Simulation summary

| Crystal | Space group | System | Method | Remark | Result | expt. |
|---|---|---|---|---|---|---|
| SrCaTi2O6 | Cmcm | - | revPBE | doubtful | harmonic mean of the directional hole effective masses 1.498 m_0 | - |
| Cd2AsI | - | sheet, in the Cd2AsBr lattice | PBE+D3(BJ) | - | ionisation energy 4.1 eV | - |
| Bi2TiAlO6 | P4/mmm | - | WC | - | density of states within about 0.2 eV of the Fermi energy 0.283 states/eV per atom | - |
| hexagonal CdS | - | - | PET-OMAD-S+D3(BJ) (machine-learned potential) | - | volume 24 Å^3/atom | volume 25.12 Å³/atom (diffraction) |
| Fe-Co-Pd compound Fe$_3$Co$_2$Pd | Cmmm | - | MACE-MPA-0 (machine-learned potential) | doubtful: it relaxed to a cell whose proportions differ from the given one's by over 8% | formation enthalpy 0.0 eV per atom | - |
| rhombohedral LaGaO$_3$ | R$\bar{3}$c | -0.75% uniaxial deformation along [0001] | r2SCAN+D4 | doubtful | harmonic mean of the directional hole effective masses 1.271 m_0 | - |
| As | - | sheet | LDA | - | electron affinity (EA) 3.7 eV | - |
| Co-Ni-Cu compound CoNi$_4$Cu$_5$ | P$\bar{6}$m2 | at 10 gigapascals | GGA-PBEsol | - | density of states within about 0.2 eV of the Fermi energy 0.870 states/eV per atom; electron spin polarization in an energy window around E$_F$ -23.95 %; largest local magnetic moment (spin contribution) 1.497 μB | - |
| wurtzite InP | P63mc | - | GGA-PBE | - | a-axis length 4.208 Å; length of lattice vector c 6.905 Å; crystallographic density D$_x$ 4.572 g/cc; mean nearest-neighbor separation 2.579 Å | InP (F-43m): density 4.787 g/cm³ (300 K); InP (P63mc): a = 4.142, c = 6.801 Å (nanostructure, X-ray diffraction) |
| BaZnAsF | P4/nmm | -2.4% uniaxial deformation along [100] | GGA-PBEsol | - | volume 20 Å^3/atom | - |
| B$_4$P$_3$N | P$\bar{4}$3m | - | GGA-PBE | - | a-axis length 4.339 Å; crystallographic density D$_x$ 3.053 g/cc; mean nearest-neighbor separation 1.796 Å | - |
| Pb$_2$NbTiO$_6$ (lead niobium titanium oxide) | P4mm | - | MACE-MPA-0 (machine-learned potential) | - | volume 14 Å^3/atom | - |
| Sr2RuSnO6 | P4/mbm | - | GGA-PBEsol | - | volume 13 Å^3/atom | - |
| SiC$_7$ | P$\bar{4}$3m | +2% (001) biaxial strain | GGA-PBEsol | - | static dielectric constant κ 7 | - |
| WNbSe$_2$Te$_2$ | P3m1 | (0001)-plane biaxial strain: +1.6%, cell clamped out of plane | LDA | - | computed band gap 0.0 eV | - |
| α-CoSO$_4$ | - | - | GGA-PBEsol | - | crystallographic density D$_x$ 3.927 g/cc; mean nearest-neighbor separation 1.566 Å; a-axis length 5.178 Å; length of lattice vector b 7.843 Å; length of lattice vector c 6.455 Å; mean distance d$_{avg}$ of the 6 nearest atoms from the Co site 2.081 Å | density 3.87 g/cm³ (low-temperature orthorhombic, NiSO4 type, powder, 298 K), a = 5.198 Å (298 K, powder X-ray diffraction, on the paper's own axes) |